Computed values

compound	space group	system	method	result	expt.
antifluorite rubidium selenide	-	ε_biax = +2.4% in the (110) plane	DFT (PBE)	lowest optical phonon at the zone centre (negative if imaginary) 70.00 cm⁻¹; mean electronic relative permittivity 3.333; long-wavelength refractive index (mean over directions) 1.826	-
rhombohedral potassium hexafluoroarsenate	-	+3% axial strain in the [11-20] direction	DFT (PBE)	lowest optical phonon at the zone centre (negative if imaginary) 27.37 cm⁻¹; mean electronic relative permittivity 1.936; long-wavelength refractive index (mean over directions) 1.391	-
hexagonal GST124	R-3m, #166	-	DFT-LDA	lowest optical phonon at the zone centre (negative if imaginary) 40.48 cm⁻¹	-
Ga	Cmce	-3.6% biaxial strain in the (001) plane	RPBE	lowest optical phonon at the zone centre (negative if imaginary) 82.58 cm⁻¹	-
rhombohedral Al4PAs2Sb	R3m, #160	-0.5% axial strain in the [0001] direction	MACE-MPA-0 (machine-learned potential)	lowest optical phonon at the zone centre (negative if imaginary) 53.36 cm⁻¹	-
hexagonal Nb2BAs	P63/mmc, #194	-	MACE-MPA-0 (machine-learned potential)	lowest optical phonon at the zone centre (negative if imaginary) 102.6 cm⁻¹	-
rhombohedral SnCdSTe	R3m, #160	lattice parameters set to PbCdSTe values	DFT (PBE)	lowest optical phonon at the zone centre (negative if imaginary) 50.89 cm⁻¹	-
orthorhombic InAlPSb	Pmm2, #25	-	PET-OMat-S (machine-learned potential)	lowest optical phonon at the zone centre (negative if imaginary) 65.15 cm⁻¹	-
rhombohedral InGaPAs	R3m, #160	ε_biax = -1.2% in the (0001) plane	PET-MAD-S 1.6 (machine-learned potential)	lowest optical phonon at the zone centre (negative if imaginary) 58.89 cm⁻¹	-
tetragonal Na2MgF4	I4/mmm, #139	-	PET-MAD-S 1.6 (machine-learned potential)	lowest optical phonon at the zone centre (negative if imaginary) -50.73 cm⁻¹	-
orthorhombic SnGeO4	Cmmm, #65	+1.5% axial strain in the [010] direction	PET-MAD-S 1.6 (machine-learned potential)	lowest optical phonon at the zone centre (negative if imaginary) 137.6 cm⁻¹	-
B2 YRh	-	-1.5% axial strain in the [001] direction	DFT (PBEsol)	lowest optical phonon at the zone centre (negative if imaginary) 144.9 cm⁻¹	-
AuAg2Sn	P-6m2	-	SevenNet-l3i5 (machine-learned potential)	lowest optical phonon at the zone centre (negative if imaginary) 52.98 cm⁻¹	-
trigonal AlYO3	P3m1, #156	-	DFT (PBEsol)	lowest optical phonon at the zone centre (negative if imaginary) 140.1 cm⁻¹; mean electronic relative permittivity 4.090; long-wavelength refractive index (mean over directions) 2.022; birefringence (extraordinary less ordinary index) -0.082	AlYO3 (Pnma): size of the birefringence 0.017 (single crystal, at 589 nm); AlYO3 (orthorhombic distorted perovskite (Pbnm), Pnma): electronic permittivity 3.625 (single crystal, along b, 300 K, spectroscopic ellipsometry); AlYO3 (perovskite): refractive index 1.94 (emission peak 347 nm)
SnWS4	P2/m	-	rev-vdW-DF2	lowest optical phonon at the zone centre (negative if imaginary) -46.81 cm⁻¹	-
cubic sodium iodide (NaI)	Fm-3m, #225	-1.5% axial strain in the [111] direction	MACE-MPA-0 (machine-learned potential)	lowest optical phonon at the zone centre (negative if imaginary) 99.04 cm⁻¹	-
CuPt-ordered Ga2PAs	-	ε_biax = -0.75% in the (11-20) plane	DFT (PBEsol)	lowest optical phonon at the zone centre (negative if imaginary) 65.43 cm⁻¹	-
hexagonal titanium(IV) sulfide (TiS2)	P63/mmc, #194	-	rVV10	lowest optical phonon at the zone centre (negative if imaginary) 24.47 cm⁻¹	-
cubic MgYAuPb	F-43m, #216	ε_biax = -1% in the (001) plane	DFT (PBE)	lowest optical phonon at the zone centre (negative if imaginary) 49.79 cm⁻¹	-
w-indium(III) nitride	-	under 3 GPa	PET-MAD-S 1.6 (machine-learned potential)	lowest optical phonon at the zone centre (negative if imaginary) 86.25 cm⁻¹	-
LiNbO3-type lithium tantalate	-	-	DFT-LDA	lowest optical phonon at the zone centre (negative if imaginary) 146.2 cm⁻¹	-
wurtzite gallium(III) arsenide	-	ε_biax = +2% in the (10-10) plane	Tersoff (force field)	lowest optical phonon at the zone centre (negative if imaginary) 91.77 cm⁻¹	-
YLuTa2O8	C2	-	MACE-MPA-0 (machine-learned potential)	lowest optical phonon at the zone centre (negative if imaginary) 99.30 cm⁻¹	-
SnBiSbS4	-	sheet	PET-MAD-S 1.6 (machine-learned potential)	lowest optical phonon at the zone centre (negative if imaginary) 28.05 cm⁻¹	-
tetragonal In2O2Te	I4/mmm, #139	-	DFT (PBEsol)	lowest optical phonon at the zone centre (negative if imaginary) -36.39 cm⁻¹	-
wurtzite AlAs	P63mc	-	r2SCAN+rVV10	lowest optical phonon at the zone centre (negative if imaginary) 75.48 cm⁻¹	-
Au5HI4	I4/mmm	-	r2SCAN+D3(BJ)	lowest optical phonon at the zone centre (negative if imaginary) -652.4 cm⁻¹	-
tetragonal SnGeO2	P4/nmm, #129	ε_biax = +1.5% in the (001) plane	vdW-DF-cx	lowest optical phonon at the zone centre (negative if imaginary) 44.99 cm⁻¹	-
hexagonal GeSiC2	P-6m2, #187	ε_biax = +1.5% in the (0001) plane	PBE+D3(BJ)	lowest optical phonon at the zone centre (negative if imaginary) 41.82 cm⁻¹; mean electronic relative permittivity 9.591	-
trigonal Sc2Te2ClI	P3m1, #156	-	PET-OMAD-S+D3(BJ) (machine-learned potential)	lowest optical phonon at the zone centre (negative if imaginary) 31.68 cm⁻¹	-
orthorhombic Ga4As3Sb	Pmm2, #25	-	DFT (PBEsol)	lowest optical phonon at the zone centre (negative if imaginary) 55.92 cm⁻¹	-
monoclinic TaWGe2Si2	C2/m, #12	-	PET-MAD-S 1.6 (machine-learned potential)	lowest optical phonon at the zone centre (negative if imaginary) 136.4 cm⁻¹	-